tetragonal NbZr2TiN4 (space group P4/mmm, no. 123) by PET-OMat-S (machine-learned potential) => volume 11 Å³/atom
orthorhombic InGaNAs (space group Pmm2, no. 25) by PBEsol => lowest optical phonon at the zone centre (negative if imaginary) 77.31 cm⁻¹
Li4Cl3F (space group Pm-3m) by PBEsol => mean electron mass 0.50 m_e
NiAs-type palladium monotelluride by r2SCAN => bulk modulus 104 GPa
InAlN2 (space group R-3m), -1% biaxial strain in the (0001) plane by PBEsol => lattice constant a 3.045 Å, lattice constant c 15.34 Å, density 6.869 g/cm³, mean distance to the nearest neighbour 2.127 Å, shortest distance from Al to its first shell of neighbours 2.076 Å, longest distance from Al to its first shell of neighbours 2.076 Å
L12 TiZn3 (space group Pm-3m, no. 221) by PBEsol => lattice constant a 3.856 Å, density 7.064 g/cm³, mean distance to the nearest neighbour 2.727 Å; vs observed: a = 3.932 Å (diffraction)
Pt2Ga3 (space group P-3m1), on the lattice of Pt2Al3 by PBEsol => mean distance to the nearest neighbour 2.503 Å, mean distance from the Ga site to its first shell of neighbours 2.747 Å
Li2AuIn (space group F-43m) by LDA => bulk modulus 71 GPa
CsCl-type ruthenium monosilicide by r2SCAN => volume 12 Å³/atom
tetragonal PbHCl (space group P4/nmm, no. 129), fixed PbFCl cell by PBEsol => hole mass (harmonic mean over directions) 0.402 m_e
cubic VFeSb, at 6 GPa by GW (G0W0 from PBE) => computed smallest direct gap 1.045 eV
tetragonal Zr2Ir (space group I4/mcm, no. 140) by r2SCAN => energy of formation -0.7 eV/atom
trigonal Al3NP2 (space group P3m1, no. 156) by LDA => volume 16 Å³/atom
α-quartz silica (space group P3121, no. 152), ε_biax = +1% in the (0001) plane by mBJ => mean electron mass 0.57 m_e; vs observed: SiO2 (amorphous): electron mass 0.5 m_e (film, tunnelling effective mass, thermally grown thin oxide, Fowler-Nordheim tunnelling)
hexagonal NbCu (space group P63/mmc, no. 194) by PW91 => energy of formation 0.6 eV/atom
3C-silver by r2SCAN => elastic constant C44 45.21 GPa, Drude plasma energy (mean over directions) 9.331 eV, resistivity times mean free path, ρλ (mean over directions) 8.512 10⁻¹⁶ Ω m², Poisson's ratio (Hill average) 0.369, longitudinal speed of sound in a polycrystal 3.712 km/s, transverse speed of sound in a polycrystal 1.689 km/s; vs observed: C44 46.1 GPa (single crystal), plasma energy 9 eV, Poisson's ratio 0.37 (polycrystal, 295 K), longitudinal speed of sound 3.6 km/s (approximate), transverse speed of sound 1.61 km/s (polycrystal, 295 K)
rhombohedral AlBN2 (space group R3m, no. 160) by GW (G0W0 from PBEsol) => computed band gap 4.4 eV
rhombohedral ZrV2B6 (space group R-3m, no. 166) by PBEsol => energy of formation -0.8 eV/atom
NaYSe2 (space group R-3m) by PW91 => hole mass (harmonic mean over directions) 0.431 m_e
trigonal CaCd2P2 (space group P-3m1, no. 164), ε_biax = +2.4% in the (0001) plane by rSCAN => computed band gap 0.9 eV; vs observed: unstrained CaCd2P2 (P-3m1): band gap 1.58 eV (powder, photoluminescence)
Zn4SeS3 (space group P-43m) by PBE => energy of mixing from ZnSe and ZnS in the F-43m structure 8.034 meV/atom
Ba2N (space group R-3m), -1.2% biaxial strain in the (0001) plane by r2SCAN => resistivity times mean free path, ρλ (in the basal plane) 25.63 10⁻¹⁶ Ω m², resistivity times mean free path, ρλ (along c) 161.0 10⁻¹⁶ Ω m², energy relative to the unstrained cell 2.280 meV/atom, mean in-plane stress, positive in tension -0.796 GPa
tetragonal NbTaMo (space group I4mm, no. 107) by PBEsol => volume 17 Å³/atom
hcp technetium (space group P63/mmc, no. 194) by WC => resistivity times mean free path, ρλ (in the basal plane) 5.495 10⁻¹⁶ Ω m², resistivity times mean free path, ρλ (along c) 3.801 10⁻¹⁶ Ω m²
trigonal BeZnS2 (space group P3m1, no. 156), ε_biax = -1.5% in the (0001) plane by PBE => volume 17 Å³/atom
tetragonal ZrTaC2 (space group P4/mmm, no. 123), periodic 1/1 multilayer by PBE (remark: doubtful) => density of states within about 0.4 eV of the Fermi level 0.276 states/eV per atom
tetragonal KLiTe (space group P4/nmm, no. 129) by rev-vdW-DF2 => mean electron mass 0.24 m_e
ZrHfCN (space group P4/mmm) by PBEsol => bulk modulus 261 GPa
tetragonal silicon disulfide (space group P41212, no. 92) by r2SCAN => computed band gap 2.5 eV
cubic boron phosphide by PET-MAD-S 1.6 (machine-learned potential) => mean lattice thermal conductivity at 300 K 450.2 W/(m K), mean lattice thermal conductivity at 300 K with a single isotope of each element 496.9 W/(m K); vs observed: thermal conductivity 350 W/(m K) (300 K)
rhombohedral TlYS2 (space group R-3m, no. 166) by GLLB-SC => hole mass (harmonic mean over directions) 0.353 m_e
cubic TaW3 (space group Pm-3m, no. 221) by PET-OMAD-S (machine-learned potential) => volume 17 Å³/atom